* ScO$_{2}$ (scandium dioxide) [P$\bar{1}$], +3% strain applied along the [001] axis: PBEsol density of states N(E) averaged over approximately E$_{F}$ ± 0.2 eV 0.303 states/eV per atom, total energy per atom referenced to zero strain 3.879 meV atom⁻¹, σ (uniaxial, tension positive) 3.820 GPa
* Nb$_{2}$TaMo$_{4}$ [R3m]: optB86b-vdW density of states N(E) averaged over approximately E$_{F}$ ± 0.2 eV 0.527 states/eV per atom
* SrNb$_{2}$Ir$_{2}$ [I4/mmm]: r2SCAN density of states N(E) averaged over approximately E$_{F}$ ± 0.2 eV 0.486 states/eV per atom
* WPt$_{2}$Ni [I$\bar{4}$m2]: HSE06 density of states N(E) averaged over approximately E$_{F}$ ± 0.2 eV 0.445 states/eV per atom, mean Fermi velocity ⟨v$_{F}$⟩ 5.555 10⁵ m/s
* PtCu$_{3}$ [C2/m], lattice fixed to that of PtAu$_{3}$: r2SCAN density of states N(E) averaged over approximately E$_{F}$ ± 0.2 eV 0.412 states/eV per atom, mean Fermi velocity ⟨v$_{F}$⟩ 6.355 10⁵ m/s
* CaScGe2 [Amm2]: WC density of states N(E) averaged over approximately E$_{F}$ ± 0.2 eV 0.613 states/eV per atom, mean Fermi velocity ⟨v$_{F}$⟩ 3.571 10⁵ m/s
* Sc$_{2}$RuIn [P4/mmm], P = 1.5 GPa: r2SCAN density of states N(E) averaged over approximately E$_{F}$ ± 0.2 eV 0.312 states/eV per atom, mean Fermi velocity ⟨v$_{F}$⟩ 6.058 10⁵ m/s
* HfIrCuIn [F$\bar{4}$3m]: HSE06 density of states N(E) averaged over approximately E$_{F}$ ± 0.2 eV 0.507 states/eV per atom, mean Fermi velocity ⟨v$_{F}$⟩ 5.281 10⁵ m/s, isotropic shear modulus μ (Hill approximation) 48.72 GPa, E$_{Hill}$ 133.4 GPa, elastic stiffness c11 200.0 GPa, elastic stiffness c12 154.3 GPa
* K$_{3}$NaN$_{4}$Br$_{2}$ [Cm], lattice fixed to that of K$_{3}$NaN$_{4}$Cl$_{2}$: HSE06 density of states N(E) averaged over approximately E$_{F}$ ± 0.2 eV 0.295 states/eV per atom
* BaSrAuGa [R3m], lattice fixed to that of BaSrIrGa: PBEsol density of states N(E) averaged over approximately E$_{F}$ ± 0.2 eV 0.896 states/eV per atom, mean Fermi velocity ⟨v$_{F}$⟩ 2.723 10⁵ m/s, Drude ħω_p (rms average over x, y and z) 2.599 eV, bare in-plane plasma frequency ω$_{p}$,ab 2.858 eV, (ρλ)_avg over directions 26.11 10⁻¹⁶ Ω m², basal-plane ρλ 23.34 10⁻¹⁶ Ω m²
* TiV$_{2}$Ru [F$\bar{4}$3m]: AM05 density of states N(E) averaged over approximately E$_{F}$ ± 0.2 eV 1.129 states/eV per atom, mean Fermi velocity ⟨v$_{F}$⟩ 3.828 10⁵ m/s, isotropic shear modulus μ (Hill approximation) 74.48 GPa, E$_{Hill}$ 200.7 GPa, elastic stiffness c11 353.3 GPa, elastic stiffness c12 151.4 GPa
* L21 TiCo$_{2}$Al, +1% strain applied along the [110] axis: PBEsol density of states N(E) averaged over approximately E$_{F}$ ± 0.2 eV 0.490 states/eV per atom, mean Fermi velocity ⟨v$_{F}$⟩ 2.987 10⁵ m/s, spin polarization P close to the Fermi level 58.24 %, maximum local spin moment 0.577 μB, total energy per atom referenced to zero strain 0.998 meV atom⁻¹, σ (uniaxial, tension positive) 2.735 GPa; vs measured: unstrained TiCo2Al (Fm-3m): ordered moment 0.35 μB (for Co)